Calculated properties

We ran GGA-PBE on ordered Cd<sub>0.25</sub>Zn<sub>0.75</sub>O [No. 6] (+1.5% biaxial strain in the (001) plane) and found that its lattice constant a is 5.534 Å, its lattice constant b is 3.406 Å, its lattice constant c is 5.792 Å, its density is 5.667 g/cm³, its mean distance to the nearest neighbour is 2.030 Å and its shortest distance from Cd to its first shell of neighbours is 2.188 Å. We ran LDA on CsBr<sub>2</sub>F [No. 123] and found that its lattice constant a is 4.094 Å, its lattice constant c is 7.125 Å, its density is 4.335 g/cm³ and its mean distance to the nearest neighbour is 2.502 Å. When intermetallic Ti<sub>2</sub>WAl<sub>5</sub> [No. 25] (+1% biaxial strain in the (001) plane) is calculated with GGA-PBEsol, the lattice constant a is 3.872 Å, the lattice constant b is 4.090 Å, the lattice constant c is 7.847 Å, the density is 5.539 g/cm³, the mean distance to the nearest neighbour is 2.702 Å and the shortest distance from Al to its first shell of neighbours is 2.669 Å. We ran PBE+D3(BJ) on I-AuBr [No. 141] and found that its lattice constant a is 7.020 Å and its density is 8.228 g/cm³. In experiments on AuBr (I41/amd), a = 6.94, c = 9.252 Å (diffraction). In experiments on AuBr (phase not stated), the density is 7.9 g/cm³. We ran GGA-PBE on gold indium telluride (AuInTe<sub>2</sub>) [No. 156] and found that its lattice constant a is 4.622 Å, its lattice constant c is 7.524 Å, its density is 6.764 g/cm³ and its mean distance to the nearest neighbour is 2.788 Å. When ZrSi<sub>3</sub>C<sub>2</sub>Ge<sub>2</sub> [No. 156] (at 15 GPa) is calculated with GGA-PBEsol, the lattice constant a is 2.993 Å, the lattice constant c is 13.77 Å, the density is 5.356 g/cm³ and the mean distance to the nearest neighbour is 2.072 Å. When yttrium scandium oxide (YScO<sub>3</sub>) [No. 194] is calculated with GGA-PBE, the lattice constant a is 3.576 Å, the lattice constant c is 12.36 Å, the density is 4.412 g/cm³, the mean distance to the nearest neighbour is 2.114 Å, the shortest distance from O to its first shell of neighbours is 2.065 Å and the longest distance from O to its first shell of neighbours is 2.303 Å. In the lab, YScO3 (perovskite, Pnma) shows a density of 4.931 g/cm³ (from unit-cell volume). We ran GGA-PBE on ordered Si<sub>0.5</sub>Ge<sub>0.5</sub> [No. 8] (at 2 GPa) and found that its lattice constant a is 14.13 Å, its lattice constant b is 3.945 Å, its lattice constant c is 6.468 Å, its density is 3.740 g/cm³, its mean distance to the nearest neighbour is 2.383 Å and its shortest distance from Ge to its first shell of neighbours is 2.371 Å.